hexagonal close-packed V / PBEsol / volume 13 Å³/atom [experiment: V (Im-3m): volume 13.85 Å³/atom (300 K, diffraction)]